| Crystal | Symmetry | Functional | Volume [Å³ per atom] | measured |
|---|---|---|---|---|
| ZrTi2CuN | P4/mmm | r2SCAN+SOC | 14.6 | - |
| GaAgSTe | I212121, no. 24 | SevenNet-l3i5 (machine-learned potential) | 26.7 | - |
| LaZn2GaAl | Imm2 | PET-OMat-S (machine-learned potential) | 20.0 | - |
| ZnAuLaMg | Imm2, no. 44 | r²SCAN | 22.5 | - |
| Mg3CdZn4Se8 | P3m1 | r²SCAN | 24.8 | - |
| Ta3ZnB8 | P6/mmm, no. 191 | PET-OMat-S (machine-learned potential) | 9.3 | - |
| VTaHfSi6 | P2, no. 3 | r2SCAN+D3(BJ) | 14.1 | - |
| AuI | C2/m, no. 12 | rVV10 | 35.3 | AuI (P42/ncm): volume = 32.48 Å³/atom (diffraction) |